Calculated properties

At the DFT (r2SCAN) level, TiPt3Si4 (Pm) shows a cell parameter a of 5.544 Å, a lattice parameter b of 3.567 Å, a cell length c of 6.193 Å, a ρ_calc of 10.11 g/cm3, an average distance from each atom to its closest neighbor of 2.446 Å and a β (conventional cell) of 90.29 degrees.
According to DFT-PBE, AlBNAs (No. 25) has an average volume per atom of 12 A^3/atom.
At the r²SCAN0 level, ScInGa2O6 (P3m1) (-0.5% biaxial strain in the (0001) plane) shows a theoretical VBM–CBM gap of 4.8 eV.
According to DFT (r2SCAN), a sheet of Tl2O (isotropic in-plane strain of -3%) has a theoretical VBM–CBM gap of 1.0 eV.
According to rSCAN, a sheet of YCI (isotropic in-plane strain of +2.4%) has a workfunction of 4.5 eV.
According to GLLB-SC, ScGaO3 (No. 194) has a direction-averaged hole mass m_h (harmonic mean) of 1.355 m_0.
At the LAK level, ScBN2 (No. 25) (remark: doubtful: it includes the strain energy of another functional's geometry) shows a formation energy per atom of -0.8 eV per atom.
According to DFT-PBE, MoVW2Se8 (No. 10) has a theoretical VBM–CBM gap of 0.0 eV.
At the HSE06@PBE level, SnSi3O8 (No. 12) shows a theoretical lowest direct band-gap energy E_dir of 5.474 eV.
At the r²SCAN+rVV10 level, MoReC2S2 (No. 10) shows a density of electronic states g(E) within roughly 0.2 eV on either side of the Fermi level of 0.353 states/eV per atom.
At the DFT-PBE level, NaEuZn2 (No. 123) (under 1.5 GPa pressure) shows a cell parameter a of 3.613 Å, a cell length c of 7.206 Å, a ρ_calc of 5.398 g/cm3, an average distance from each atom to its closest neighbor of 3.112 Å, a minimum first-shell distance around Zn of 3.099 Å and a d_max from Zn to its first coordination shell of 3.154 Å.
According to PET-OMat-S (machine-learned potential), WC-type NbN (No. 187) (strained +1.2% in shear between [1-100] and [11-20]) has a lowest ω_opt(Γ) (< 0 if imaginary) of 517.9 cm⁻¹.
At the DFT-PBEsol level, Lu3Mn3Ga2Si (P-6) (no spin) shows an average volume per atom of 17 A^3/atom. Experimentally, Lu3Mn3Ga2Si (P-62m) has a volume of 18.78 Å³/atom (diffraction).
At the PET-OMAD-S (machine-learned potential) level, TaNbVN3 (No. 156) shows an average volume per atom of 10 A^3/atom.
At the DFT (r2SCAN) level, NaMnBi (No. 129) ((110) biaxial strain, ε = -0.75%) shows an average volume per atom of 26 A^3/atom.
According to HSE06@PBE, a sheet of In3Ga5Se8 (isotropic in-plane strain of -1%) (remark: doubtful) has an ionisation energy of 6.2 eV.
At the DFT-PBEsol level, SrZnNF (No. 129) shows a CBM effective mass of 0.28 m_0.
At the SevenNet-0 (machine-learned potential) level, LiHS (No. 26) shows an average volume per atom of 16 A^3/atom. When LiHS (Pmc21) is measured, the volume is 15.81 Å³/atom (diffraction).
At the revPBE+D3(BJ) level, AgBiSeTe (No. 160) shows an average volume per atom of 31 A^3/atom.
At the DFT (LDA) level, Ba2AuGaCl8 (No. 99) (remark: doubtful) shows a density of electronic states g(E) within roughly 0.4 eV on either side of the Fermi level of 0.130 states/eV per atom.
According to PET-MAD-S 1.6 (machine-learned potential), Sn2Ge3Si3 (Cm) has an average volume per atom of 25 A^3/atom.
At the PET-OMAD-S (machine-learned potential) level, hexagonal diamond Sn (P63/mmc) (remark: without LO-TO splitting) shows a highest Γ-point phonon frequency of 181 cm⁻¹. Experiment gives Sn (β-Sn, I41/amd) a highest zone-centre phonon of 132.5 cm⁻¹ (Γ5 mode, neutron scattering).
According to Tersoff (force field), wurtzite BeO (P63mc) (+2.4% biaxial strain in the (10-10) plane, other dimensions held) has an E(ε) − E(0) of 13.80 meV per atom and a mean biaxial stress (tension positive) of 11.84 GPa.
At the PET-OMat-S (machine-learned potential) level, Na2Al2SiAs (No. 99) shows a lowest ω_opt(Γ) (< 0 if imaginary) of 103.8 cm⁻¹.